Calculated properties

* trigonal ZrV3S5Te3 in P3m1, No. 156, at the lattice parameters of ZrMo3S5Te3: rev-vdW-DF2 net magnetic moment 0.2 μB per atom
* tetragonal Mn8Co10NiPd in I4/mmm, No. 139, at 7.5 GPa: r²SCAN net magnetic moment 1.8 μB per atom
* tetragonal CrAu2 in I4/mmm, No. 139: rev-vdW-DF2 net magnetic moment 0.0 μB per atom
* tetragonal UCu2Si2 in P4/nmm, No. 129: optB88-vdW net magnetic moment 0.4 μB per atom [lab value: UCu2Si2 (I4/mmm): saturation moment per atom 0.35 μB (single crystal, 2 K, magnetisation)]
* tetragonal Fe8Ag in I4/mmm, No. 139, ferromagnetic: r²SCAN net magnetic moment 2.4 μB per atom
* tetragonal Hf2VRu in P4/mmm, No. 123: LDA (remark: not the ground state) net magnetic moment 0.0 μB per atom
* tetragonal MnInAl2 in I4/mmm, No. 139: GGA-PBEsol net magnetic moment 0.5 μB per atom
* MnWCo3 in Cc: GAM net magnetic moment 1.1 μB per atom